Simulation summary

Within PBEsol, InAg2Hf (space group Fm-3m) is found to have a lowest zone-centre optic mode frequency (negative when imaginary) of 111.6 cm^-1 and an electron mean free path at room temperature of 7.721 nm.
Within PBEsol, CuPd2Sn (space group Fm-3m) is found to have a volume of 15 A^3/atom.
thortveitite-type In2Ge2O7 (space group C2/m) was studied in HSE06, where its calculated VBM–CBM gap equals 3.9 eV. In experiments on it, the band gap is 4.43 eV.
KLiBe2P2 (space group P-3m1) was studied in PET-OMAD-S+D3(BJ) (machine-learned potential) (remark: without LO-TO splitting), where its maximum zone-center phonon frequency (no LO-TO splitting) equals 665 cm^-1.
MgSnS2 (space group R-3m) (at 2 GPa) was studied in r²SCAN (remark: without LO-TO splitting), where its maximum zone-center phonon frequency (no LO-TO splitting) equals 346 cm^-1.
ZrTlLiF6 (space group P312) was studied in HSE06+BSE, where its EB of the lowest-lying direct exciton equals 2.027 eV, its E_opt (first bright exciton) equals 5.022 eV and its BSE refractive index at 589 nm equals 1.697.
Within vdW-DF-cx, AgNi5 (space group Cmmm) is found to have a D(E) averaged from about 0.4 eV below to about 0.4 eV above EF of 1.560 states/eV per atom, an electron spin polarization in an energy window around EF of -55.98 % and a highest spin magnetic moment among all atomic sites of 0.552 μB.
Cs2RbAs (space group Fm-3m) was studied in PBEsol, where its density ρ equals 4.437 g/cm3, its mean NN distance equals 3.728 Å, its cell parameter a equals 8.609 Å and its ⟨dNN⟩ (Cs site, 8-fold coordination) equals 3.728 Å.
Al3PAs2 (space group Imm2) (-3% biaxial strain in the (001) plane) was studied in PET-OMat-S (machine-learned potential), where its volume equals 22 A^3/atom.
MgZn5Te6 (space group P3m1) (+1.6% biaxial strain in the (10-10) plane) was studied in evGW0@PBEsol, where its calculated VBM–CBM gap equals 2.2 eV.
Within PBEsol, MoCuAl4 (space group I4/mmm) (on the lattice of TiCuAl4) is found to have a ρλ figure of merit for c-axis transport of 18.47 10⁻¹⁶ Ω m².
PbSb2SnO6 (space group R3) was studied in HSE06, where its bulk modulus B equals 50 GPa.
AlGa3P2Sb2 (space group P3m1) was studied in MACE-MPA-0 (machine-learned potential), where its lowest zone-centre optic mode frequency (negative when imaginary) equals 44.12 cm^-1.
La3YO (space group Pm-3m) (at 2 GPa) was studied in r²SCAN, where its lowest zone-centre optic mode frequency (negative when imaginary) equals 86.45 cm^-1.
PbInI2Br (space group Cm) (in the InSnI2Br lattice) was studied in r²SCAN, where its mean NN distance equals 3.106 Å and its average distance from the Pb site to its first coordination shell equals 3.128 Å.
beta-AgMgSb (biaxial ε∥ = +2.25%, (100) plane) was studied in r²SCAN (remark: doubtful), where its distance from Ag to its farthest first-shell neighbor equals 3.148 Å.
Zn2P (space group C2/m) was studied in HSE06, where its volume equals 16 A^3/atom.
Within PBEsol, Hg2Pb3Se5 (space group R3m) (remark: doubtful) is found to have a direction-averaged optical dielectric constant of 10.48 and a long-wavelength refractive index n∞ averaged over polarisation directions of 3.237.
tetragonal BaO2 (ε = -3% along [100], all other strain components zero) was studied in HSE06, where its calculated minimum vertical band gap equals 3.926 eV.
Within LDA, Fr6H2BrCl3 (space group Cm) (biaxial ε∥ = -3%, (100) plane) is found to have a calculated minimum vertical band gap of 2.319 eV.
RbAuSeO2 (space group C2/c) was studied in r2SCAN+D3(BJ)-ATM, where its mh* (harmonic average over directions) equals 2.220 m_e.
Within LDA, Ag2CaGe2 (space group I4/mmm) (uniaxial strain ε = -2% along [110]) is found to have a calculated VBM–CBM gap of 0.0 eV.
VNb3P4 (space group P3m1) was studied in r²SCAN, where its D(E) averaged from about 0.2 eV below to about 0.2 eV above EF equals 0.629 states/eV per atom, its VRH shear modulus G equals 93.52 GPa, its VRH-averaged elastic modulus E equals 238.4 GPa, its elastic stiffness constant C11 equals 263.2 GPa, its elastic stiffness constant C12 equals 98.06 GPa and its elastic stiffness constant C13 equals 152.0 GPa.
Within HSE06, CuAu-I-type PdMn is found to have a magnetization M of 0.0 μB per atom.
Within HSE06, SrO2 (space group Immm) (uniaxial strain ε = +2% along [100]) is found to have a distance from O to its farthest first-shell neighbor of 1.483 Å and a mean ε_trans of -0.708 %.
Ti2Se (space group P63/mmc) was studied in SCAN, where its volume equals 17 A^3/atom. Experimentally, Ti2Se (Pnnm) has a volume of 16.46 Å³/atom (diffraction).
Cu2Pt2AsPS4 (space group Cm) (P = 4 GPa) was studied in HISS+SOC, where its calculated minimum vertical band gap equals 1.771 eV.
Cu2GeTe3 (space group Imm2) was studied in r²SCAN (remark: metallic, and in good metals electrons carry most of the heat; the lattice part leaves out scattering by electrons, so may be too high), where its PBEsol+SOC carrier thermal conductivity LσT at room temperature equals 9.800 W/(m K), its lowest zone-centre optic mode frequency (negative when imaginary) equals 48.69 cm^-1, its Tr(κL)/3 at room temperature equals 9.139 W/(m K) and its average κL at room temperature (isotopically pure) equals 9.356 W/(m K). Experimentally, Cu2GeTe3 (phase not stated) has a thermal conductivity of 0.13 W/(cm K) (300 K, with excess Ge).
MoPt2 (space group Immm) (+1.6% biaxial strain in the (100) plane, other dimensions held) was studied in HISS, where its lowest zone-centre optic mode frequency (negative when imaginary) equals 107.4 cm^-1.
Sn2AgIn2 (space group P-3m1) was studied in optB88-vdW, where its enthalpy of formation equals 0.1 eV atom⁻¹.
Within PET-MAD-S 1.6 (machine-learned potential), AuNbZr2 (space group P4/mmm) (remark: without LO-TO splitting) is found to have a maximum zone-center phonon frequency (no LO-TO splitting) of 203 cm^-1.
MgZnGe (space group F-43m) was studied in GAM, where its elastic stiffness constant C44 equals 23.24 GPa, its intraband plasma frequency ωp (isotropic average) equals 5.155 eV, its direction-averaged ρλ equals 17.32 10⁻¹⁶ Ω m², its Poisson's ratio νH in the Hill approximation equals 0.310, its vL (polycrystal) equals 3.868 km s⁻¹ and its transverse acoustic velocity vT in polycrystalline form equals 2.029 km s⁻¹.